monoclinic FeZn13 (C2/m, no. 12), +2% biaxial strain in the (001) plane; DFT (LDA); computed band-gap energy: 0.00 eV
monoclinic ordered Mg0.5Zn0.5O (Cm, no. 8), -1.5% uniaxial strain along [100]; PBE0@PBE; computed band-gap energy: 4.32 eV [experiment: Mg0.5Zn0.5O (alloy): band gap 4.5 eV (film)]
1T-hafnium disulfide, +2% uniaxial strain along [1-100]; GW (G0W0 from PBEsol); computed band-gap energy: 1.70 eV [experiment: unstrained HfS2 (1T layered, P-3m1): band gap 2.0 eV]
half-Heusler TaFeSb (F-43m); hybrid DFT (HSE06); computed band-gap energy: 1.61 eV [experiment: band gap 0.53 eV (room-temperature FTIR reflectance)]
In4Sb3P (P-43m); DFT (r2SCAN) (remark: doubtful: the gap is so narrow that the bands may be crossed or inverted); computed band-gap energy: 0.04 eV
monoclinic ZrS3 (zirconium trisulfide) (P21/m, no. 11); hybrid DFT (HSE06); computed band-gap energy: 1.93 eV [experiment: optical gap 2.17 eV (monoclinic, single crystal, optical transmission)]
tetragonal HfPbSi2O8 (I-4m2, no. 119); DFT (PBEsol); computed band-gap energy: 1.36 eV
monoclinic Au4N3Cl3 (C2, no. 5); DFT (PBEsol); computed band-gap energy: 0.45 eV
orthorhombic Ta3VS10 (Amm2, no. 38); hybrid DFT (HSE06); computed band-gap energy: 1.02 eV
monoclinic Na3PS2Se2 (Cc, no. 9), Cc order; DFT (PBEsol) (remark: doubtful: the cells may differ in a second way, such as a distortion that only some of them made, so their differences needn't come from the stated change); computed band-gap energy: 1.46 eV
orthorhombic In2O3 (indium oxide) (Pnma, no. 62); DFT (PBE); computed band-gap energy: 0.27 eV [experiment: In2O3 (cubic, Ia-3): band gap 2.8 eV (direct)]
monoclinic Na2BiSbO4 (C2, no. 5), C2 order with 67% unlike pairs; HSE06@PBE; computed band-gap energy: 2.16 eV
RuCoNi2Si8 (R3m), +0.75% shear strain between [1-100] and [0001]; DFT (PBEsol); computed band-gap energy: 0.00 eV
orthorhombic Mn2AuPd (Pmmm, no. 47); LDA (VWN); computed band-gap energy: 0.00 eV
Cu2InAlO4 (P-3m1), on the lattice of Cu2GaAlO4; hybrid DFT (HSE06); computed band-gap energy: 2.16 eV
orthorhombic Nb2WRuO8 (Cmm2, no. 35), +2% biaxial strain in the (001) plane, other dimensions held; DFT (PBE); computed band-gap energy: 0.16 eV
3C-SiC (F-43m), +2% biaxial strain in the (111) plane, other dimensions held; DFT (PBEsol); computed band-gap energy: 1.14 eV [experiment: unstrained SiC (3C, F-43m): band gap 2.36 eV (approximate)]
γ-Si3N4 (Fd-3m), at 4 GPa; DFT (PBE); computed band-gap energy: 3.34 eV [experiment: Si3N4 (γ, spinel, Fd-3m) at ambient pressure: band gap 5.05 eV (direct)]
rhombohedral K4BiVCl12 (R-3m, no. 166); DFT (PBEsol); computed band-gap energy: 0.00 eV
orthorhombic AlB3N4 (Pmm2, no. 25), at 3 GPa; HSE06@PBE; computed band-gap energy: 4.16 eV
orthorhombic K2TaNbO6 (Amm2, no. 38), -1.5% biaxial strain in the (001) plane; hybrid DFT (HSE06); computed band-gap energy: 3.24 eV [experiment: unstrained KTa0.5Nb0.5O3 (alloy): band gap 3.6 eV]
hexagonal ordered MoS0.5Se1.5 (P-6m2, no. 187), +0.75% biaxial strain in the (0001) plane; HSE06@PBE; computed band-gap energy: 0.81 eV
ferroelectric sodium nitrite; HSE06@PBE; computed band-gap energy: 4.40 eV [experiment: optical gap 3.14 eV (293 K)]
LaScO3 (P3m1); GW (G0W0 from PBE); computed band-gap energy: 5.35 eV [experiment: LaScO3 (Pnma): band gap 6.0 eV (onset of optical conductivity)]
HfZr2TiO8 (I-4); DFT (PBE); computed band-gap energy: 3.38 eV
Sr2CaTa3O9 (P4/mmm); LAK; computed band-gap energy: 0.00 eV
Ta5N6 (P63/mcm), -0.8% uniaxial strain along [11-20]; DFT (PBE); computed band-gap energy: 0.00 eV
cubic Cs2KYCl6 (Fm-3m, no. 225); HSE06@PBE; computed band-gap energy: 6.59 eV
hexagonal Sn2CGe (P-6m2, no. 187); r2SCAN+rVV10; computed band-gap energy: 0.00 eV
hexagonal Pd6Si2Ge (P-6, no. 174); DFT (PBEsol); computed band-gap energy: 0.00 eV
CsAgCl2 (P-3m1); DFT (r2SCAN); computed band-gap energy: 3.14 eV [experiment: CsAgCl2 (Cmcm): optical gap 4.17 eV (powder, UV-vis spectrum)]
trigonal ordered MoSe0.5Te1.5 (P3m1, no. 156), -0.5% biaxial strain in the (0001) plane; DFT (LDA); computed band-gap energy: 0.60 eV